Calculated properties

Q: What does r2SCAN+rVV10 give for thortveitite-type Mg2As2O7?
A: The V/N is 11.7 Å³/atom.
Measurements on it find a volume of 11.77 Å³/atom (diffraction).

Q: What does r2SCAN+rVV10 give for Sr24MoSi7O7N (P1)?
A: The V/N is 25.8 Å³/atom.

Q: What does r2SCAN give for Ag7Mo4O16 (R-3m)?
A: The V/N is 14.6 Å³/atom.

Task: estimate the PBEsol result for Rh8H7 (Fm-3m).
Answer: V/N 8.3 Å³/atom